First-principles data

We ran PET-OMat-S (machine-learned potential) on AgBa2CuP2 [P-6m2, hexagonal] (remark: without LO-TO splitting) and found that its highest Γ-point phonon frequency is 234 cm-1.
When Ru3Pt [Pm-3m] (on the lattice of Fe3Pt) is calculated with HSEsol (remark: without LO-TO splitting), the highest Γ-point phonon frequency is 214 cm-1.
When AcSBr [P4/nmm] (+1.2% uniaxial strain along [001]) is calculated with r²SCAN (remark: without LO-TO splitting), the highest Γ-point phonon frequency is 251 cm-1.
When BaSrCa2As2O [I4mm] is calculated with HSE06 (remark: doubtful: two programs disagree under PBEsol; without LO-TO splitting), the highest Γ-point phonon frequency is 343 cm-1.
We ran r2SCAN+D3(BJ) on AgHS [Aem2, orthorhombic] (+1.5% equibiaxial strain in (100)) (remark: without LO-TO splitting) and found that its highest Γ-point phonon frequency is 2435 cm-1.
When Sr4GeS5 [I4] (at 1 GPa) is calculated with r²SCAN (remark: without LO-TO splitting), the highest Γ-point phonon frequency is 274 cm-1.
We ran PET-OMat-S (machine-learned potential) on Ba2O6RuSr [I4/m, tetragonal] (-1% equibiaxial strain in (001)) (remark: not the ground state; without LO-TO splitting) and found that its highest Γ-point phonon frequency is 699 cm-1.
We ran PBEsol on Al6MoV [P4/mmm, tetragonal] (remark: without LO-TO splitting) and found that its highest Γ-point phonon frequency is 389 cm-1.
When Cu2O2Sr [I41/amd, tetragonal] ([001] axis strained uniaxially by +1%) is calculated with r2SCAN+D4 (remark: without LO-TO splitting), the highest Γ-point phonon frequency is 606 cm-1.
We ran r²SCAN on Ag2NaO9Ta3 [P-3m1, trigonal] (remark: without LO-TO splitting) and found that its highest Γ-point phonon frequency is 948 cm-1.
We ran r²SCAN on AlGa3N2Sb2 [Cmm2, orthorhombic] (cell parameters taken from Ga3AlN2As2) (remark: without LO-TO splitting) and found that its highest Γ-point phonon frequency is 640 cm-1.
We ran r²SCAN on SrSnSeO6 [P312] (on the lattice of SrSnTeO6) (remark: without LO-TO splitting) and found that its highest Γ-point phonon frequency is 651 cm-1.
When Cd8S6SeTe [Pm, monoclinic] (cell parameters taken from Hg8S6TeSe) is calculated with r²SCAN (remark: without LO-TO splitting), the highest Γ-point phonon frequency is 276 cm-1.
When Na6OSe2 [P-3m1, trigonal] is calculated with HSE06 (remark: without LO-TO splitting), the highest Γ-point phonon frequency is 396 cm-1.
We ran HSE06 on AuGa6La [P4/mmm, tetragonal] (+2% (100) biaxial strain, out-of-plane dimension fixed) (remark: without LO-TO splitting) and found that its highest Γ-point phonon frequency is 238 cm-1.
We ran PBEsol on gallium arsenate [I-4, tetragonal] (remark: without LO-TO splitting) and found that its highest Γ-point phonon frequency is 875 cm-1.
When AlNbZr [P63/mmc, hexagonal] is calculated with HSE06 (remark: without LO-TO splitting), the highest Γ-point phonon frequency is 353 cm-1.
We ran PBEsol on CdHg4S5 [I-4, tetragonal] (remark: without LO-TO splitting) and found that its highest Γ-point phonon frequency is 282 cm-1.
When In2Te [C2/m] is calculated with PBEsol (remark: without LO-TO splitting), the highest Γ-point phonon frequency is 112 cm-1.
We ran PBEsol on GeO8Ti3 [Pmmm, orthorhombic] (remark: without LO-TO splitting) and found that its highest Γ-point phonon frequency is 806 cm-1.
When Al2AsIn2N3 [Pmm2, orthorhombic] is calculated with PET-OMat-S (machine-learned potential) (remark: without LO-TO splitting), the highest Γ-point phonon frequency is 593 cm-1.
When As2BaBe2 [I4/mmm, tetragonal] is calculated with MACE-MPA-0 (machine-learned potential) (remark: without LO-TO splitting), the highest Γ-point phonon frequency is 544 cm-1.
When Bi2S3SbSc6 [C2/m, monoclinic] ([010] axis strained uniaxially by +1.6%) is calculated with PBEsol (remark: without LO-TO splitting), the highest Γ-point phonon frequency is 315 cm-1.
We ran HSE06 on AlAs4BGaIn [Pm, monoclinic] (at 6 gigapascals) (remark: without LO-TO splitting) and found that its highest Γ-point phonon frequency is 626 cm-1.
We ran r²SCAN on iron monoaluminide [Imma, orthorhombic] (+1% equibiaxial strain in (001)) (remark: without LO-TO splitting) and found that its highest Γ-point phonon frequency is 378 cm-1.
As measured, unstrained MoP (P-6m2) has a highest zone-centre phonon of 409 cm⁻¹ (single crystal, Raman at room temperature). When WC-type molybdenum phosphide (sheared by +4.5% between the [0001] and [11-20] axes) is calculated with HSE12s (remark: without LO-TO splitting), the highest Γ-point phonon frequency is 468 cm-1.
When PbCl4 [I-42m] (at 1.5 GPa) is calculated with PET-OMat-S+D3(BJ) (machine-learned potential) (remark: without LO-TO splitting), the highest Γ-point phonon frequency is 327 cm-1.
When La2O2Te [P-3m1] is calculated with MACE-MPA-0 (machine-learned potential) (remark: without LO-TO splitting), the highest Γ-point phonon frequency is 329 cm-1.
Experiment gives GaP (F-43m) at ambient pressure a highest zone-centre phonon of 364.2 cm⁻¹ (far-infrared ellipsometry). When gallium phosphide [P63/mmc, hexagonal] (at 2 gigapascals) is calculated with GFN1-xTB (tight binding) (remark: without LO-TO splitting), the highest Γ-point phonon frequency is 229 cm-1.
When NiRuZr4 [I422, tetragonal] is calculated with PBEsol (remark: without LO-TO splitting), the highest Γ-point phonon frequency is 214 cm-1.
When GeSn [P3m1, trigonal] is calculated with PBEsol (remark: without LO-TO splitting), the highest Γ-point phonon frequency is 248 cm-1.
When LiNbO3-type zinc metatitanate [R3c, rhombohedral] ([1-100] axis strained uniaxially by -0.8%) is calculated with PBEsol (remark: without LO-TO splitting), the highest Γ-point phonon frequency is 769 cm-1.